| formula | symmetry | case | measured | theory | remark | result |
|---|---|---|---|---|---|---|
| trigonal AGS (AgGaS₂) | No. 156 | uniaxial strain ∥ [112̄0]: +3%, transverse dimensions constant | unstrained AgGaS2 (I-42d): band gap 2.73 eV | SCAN+rVV10 | - | computed band gap 0.91 eV |
| hexagonal ScTiZr₆ | No. 187 | - | - | GGA-PBEsol | - | energy of formation 0.00 eV per atom |
| rosiaite-type nickel antimonate | - | - | - | PET-OMat-S (machine-learned potential) | - | bulk modulus 125 GPa |
| tetragonal ordered Nb₃Mo₀.₂₅W₀.₇₅ | No. 139 | biaxial ε∥ = -0.5%, (001) plane | - | r²SCAN | - | strain normal to the (001) plane 0.489 % |
| monoclinic BaGe₂O₃ | No. 15 | at a pressure of 2 GPa | - | r²SCAN | - | lattice constant a 5.234 Å; lattice constant c 7.901 Å; density 5.064 g/cm³; mean distance to the nearest neighbour 2.004 Å; mean distance from the Ge site to its 3 nearest neighbours 1.896 Å |
| trigonal KMgBiF₆ | No. 149 | at a pressure of 3 GPa | - | TASK | - | computed band gap 6.14 eV |
| monoclinic Ba₂BiTaO₆ | - | uniaxial [100] strain of +1% | - | rev-vdW-DF2 | - | volume 16.2 Å³ per atom |
| orthorhombic FeAu₄Cu₃ | No. 47 | - | - | HSE | doubtful: it relaxed to a cell whose proportions differ from the given one's by over 8% | volume 15.1 Å³ per atom |